C3GeSn4 [No. 215]; r²SCAN; energy of mixing from SnC and SnGe in the F-43m structure: 229.4 meV/atom
HfNbZn2 [No. 123], titanium-on-hafnium substitution, sublattice concentration 1/8; HSE06; substitution energy: -0.03 eV
luzonite AsCu3S4; LDA; density of states within about 0.4 eV of the Fermi level: 0.260 states/eV per atom
Ge3Ta2Zr3 [No. 193], neutral tantalum vacancy, supercell size: 32 atoms; r²SCAN+D3(BJ)-ATM+SOC; density of states within about 0.4 eV of the Fermi level: 0.496 states/eV per atom
Pb5SeSn3Te7 [No. 8], neutral tin vacancy (site 1 of 3), 48-atom supercell, elemental reference states; r²SCAN-L (remark: doubtful: it includes the strain energy of another functional's geometry); formation energy: 1.04 eV
NbO-type tungsten mononitride; PET-OMat-S (machine-learned potential); formation energy: -0.38 eV/atom; vs expt.: WN (phase not stated): formation enthalpy -24 kJ/mol
LaN2OTa [No. 42]; HSE06; calculated widest gap near the Fermi level: 1.880 eV; calculated gap between filled and empty levels: 1.880 eV; vs expt.: LaN2OTa (monoclinic perovskite, C2/m): band gap 1.95 eV (powder, UV-vis diffuse reflectance)
Co2CuHgS4 [No. 10]; LDA; density of states within about 0.4 eV of the Fermi level: 0.425 states/eV per atom
AuI7Pb2 [No. 2], neutral iodine vacancy (site 4 of 4), 30-atom supercell, elemental reference states; LDA (remark: doubtful: it includes the strain energy of another functional's geometry); formation energy: 1.52 eV
ordered Ga1.5Al0.5NSb [No. 1], neutral antimony vacancy (next to 2 Al, 2 Ga and 4 Sb), supercell size: 32 atoms; PBEsol; density of states within about 0.4 eV of the Fermi level: 0.210 states/eV per atom
BiInSn, (100) film, around 9 angstroms thick, outermost indium swapped out for thallium; PBEsol; mean distance to the nearest neighbour: 3.237 Å; height between the outermost atoms: 8.252 Å; distance from a replaced site to the nearest atom of the rest of the film: 3.345 Å
ordered WVS2.5Te1.5 [No. 156], molybdenum-on-tungsten substitution (next to 6 Te), sublattice concentration 1/6; PBEsol+DMFT; largest lasting moment of a d shell in the paramagnet: 0.616 μB; largest instantaneous moment of a d shell: 1.910 μB
LiO3Ru [No. 167], (11-20) slab, film thickness 10.1 Å; r²SCAN; surface energy: 1.09 J/m2
BiRhS2 [No. 166], neutral sulfur on the rhodium site, supercell size: 28 atoms; r²SCAN; mean outward shift of the defect site's first shell of neighbours: 0.050 Å; largest shift of a host atom: 0.071 Å
MgNi3 [No. 194], (0001) slab, film thickness 4.1 Å; PBEsol (remark: doubtful); net magnetic moment: 0.37 μB/atom
PdCu [R-3m], neutral Pd vacancy, 32-atom cell; HSE06; density of states within about 0.4 eV of the Fermi level: 0.292 states/eV per atom
Fe4Ni3 [No. 2]; r²SCAN; density of states within about 0.4 eV of the Fermi level: 0.680 states/eV per atom; spin polarisation near the Fermi level: -60.17 %; largest spin moment on one atom: 2.951 μB
Mo2NiPd11Zn2 [No. 139]; r²SCAN; volume: 14.5 Å³/atom
SnTa3 [No. 223], lanthanum-on-tantalum substitution, sublattice concentration 1/24; rMS-RPBEl; density of states within about 0.4 eV of the Fermi level: 0.933 states/eV per atom
AgLaSeTe [No. 14]; DD-PBE0; calculated widest gap near the Fermi level: 1.136 eV; calculated gap between filled and empty levels: 1.136 eV
In15Ga9Te12As2Se10 [Cm], close pair; B3LYP (remark: doubtful: the cells may differ in a second way, such as a distortion that only some of them made, so their differences needn't come from the stated change); calculated widest gap near the Fermi level: 1.111 eV; calculated gap between filled and empty levels: 1.111 eV
Zn2Mg2S3Se [Pmm2]; r²SCAN; volume: 21.8 Å³/atom
HfNb2Ta2 [No. 166], (0001) slab, film thickness 9.5 Å; HSE06; calculated band gap: 0.00 eV
La4PoTe3 [No. 221]; optB88-vdW; density of states within about 0.4 eV of the Fermi level: 0.791 states/eV per atom
MoTiV2 [No. 225], (110) slab, film thickness 6.5 Å; HSE06; work function: 4.66 eV
Cd2HgS2Te [No. 119], (100) slab, film thickness 4.3 Å; r²SCAN; electron affinity: 4.09 eV
Ga8As5N3 [I4/mmm]; SCAN+rVV10 (remark: doubtful: it includes the strain energy of another functional's geometry); formation energy: 0.36 eV/atom
Ba3Pd4Zn4 [No. 121]; r²SCAN; density of states within about 0.4 eV of the Fermi level: 0.528 states/eV per atom
F6GeK2Mn [No. 148]; optPBE-vdW; largest spin moment on one atom: 4.518 μB
ZrPtGe [P63mc]; SevenNet-0 (machine-learned potential); bulk modulus: 125 GPa
Mg3Rh2Y3Zn [No. 189], (10-10) slab, film thickness 6.4 Å; PET-OMAD-S (machine-learned potential); surface energy: 1.19 J/m2
SrPd2Bi [R-3m], P substituting for Bi, 1 in 8; HSE06 (remark: doubtful); density of states within about 0.4 eV of the Fermi level: 0.355 states/eV per atom